Calculated properties

Formula & Symmetry & System & Functional & Average volume per atom [Å^3/atom] & observed \\
\hline
Rh & Fm-3m & at 10 GPa & MEAM (force field) & 13.3 & Rh (Fm-3m) at ambient pressure: volume = 13.75 Å³/atom (diffraction) \\
AlB2-type NbB2 & P6/mmm & - & DFT-PBE & 9.3 & - \\
cubic sodium antimonide & - & - & MS2 & 25.8 & Na3Sb (P63/mmc): volume = 29.48 Å³/atom (diffraction) \\
MgLiAs & F4̄3m & at 10 GPa & DFT-PBEsol & 16.8 & - \\
rutile stannic oxide & - & at 8 GPa & DFT-PBEsol & 11.7 & SnO2 (P42/mnm) at ambient pressure: volume = 11.92 Å³/atom (diffraction) \\
MoZrC₂ & P6̄m2 & - & DFT (LDA) & 11.0 & - \\
zinc-blende GaP & F-43m & at 1 GPa & MS2 & 20.5 & GaP (F-43m) at ambient pressure: volume = 20.24 Å³/atom (diffraction) \\
bcc metallic lithium & - & started as bcc & DFT-PBEsol & 20.1 & volume = 21.61 Å³/atom (293 K, diffraction) \\
Bi₂YO₄F & P4/mmm & - & PET-OMat-S (machine-learned potential) & 15.9 & - \\
rock salt scandium monosulfide & Fm3̄m & - & DFT-PBE & 17.8 & volume = 17.23 Å³/atom (diffraction) \\
sphalerite-type cadmium selenide & - & - & DFT-PBE & 29.6 & CdSe (P63mc): volume = 28.05 Å³/atom (diffraction) \\
zinc telluride & - & - & bond-order (force field) & 27.4 & volume = 28.22 Å³/atom (diffraction) \\
NaNCO & R3m & - & PET-MAD-S 1.6 (machine-learned potential) & 13.9 & volume = 13.93 Å³/atom (diffraction) \\
beryllium telluride & F4̄3m & - & LAK & 23.4 & - \\
3C-SiC & F-43m & at 4 GPa & MEAM (force field) & 10.2 & SiC (F-43m) at ambient pressure: volume = 10.35 Å³/atom (diffraction) \\
AlGa₂P₂As & Cm & - & PET-OMat-S+D3(BJ) (machine-learned potential) & 21.0 & - \\
inverse perovskite InLu₃N & - & - & DFT-PBEsol & 19.8 & volume = 20.39 Å³/atom (diffraction) \\
Mo₃Ta & P4/mmm & - & PET-MAD-S 1.6 (machine-learned potential) & 16.2 & - \\
β1-ZnPd & - & - & DFT-PBEsol & 13.7 & volume = 14.06 Å³/atom (diffraction) \\
GeSiC₂ & P4̄m2 & +0.5% uniaxial strain along [001] & vdW-DF-cx & 11.4 & - \\
B3 beryllium selenide & - & at 6 GPa & DFT-PBE & 16.2 & - \\
B2 AlIr & Pm3̄m & -1% biaxial strain in the (001) plane & PET-OMat-S (machine-learned potential) & 13.6 & - \\
thallium gallium diselenide & I4/mcm & - & PET-OMAD-S (machine-learned potential) & 25.3 & volume = 26.01 Å³/atom (diffraction) \\
copper & - & - & SCAN & 11.3 & volume = 11.81 Å³/atom (diffraction) \\
ruthenium metal & - & - & DFT (LDA) & 13.1 & volume = 13.55 Å³/atom (diffraction) \\
O3-NaCoO2 & R-3m & at 2.5 GPa & DFT-PBE & 9.5 & - \\
CdZnO2 & I41/amd & - & DFT-PBEsol & 11.4 & - \\
Ag₃NiMg₄Sb₄ & P4̄3m & - & PET-OMAD-S (machine-learned potential) & 21.4 & - \\
AlB2-type yttrium diboride & P6/mmm & -2.4% biaxial strain in the (0001) plane & DFT-PBEsol & 11.4 & unstrained YB2 (P6/mmm): volume = 12.12 Å³/atom (diffraction) \\
rock-salt PbSe & Fm-3m & -1.6% biaxial strain in the (001) plane & DFT-PBEsol & 27.5 & unstrained PbSe (Fm-3m): volume = 28.67 Å³/atom (298 K, diffraction) \\
lanthanum nickel carbide & Amm2 & - & PET-OMat-S (machine-learned potential) & 14.0 & - \\
magnesia & - & +2.4% biaxial strain in the (001) plane & rigid-ion Morse (force field) & 9.8 & unstrained MgO (Fm-3m): volume = 9.35 Å³/atom (300 K, diffraction) \\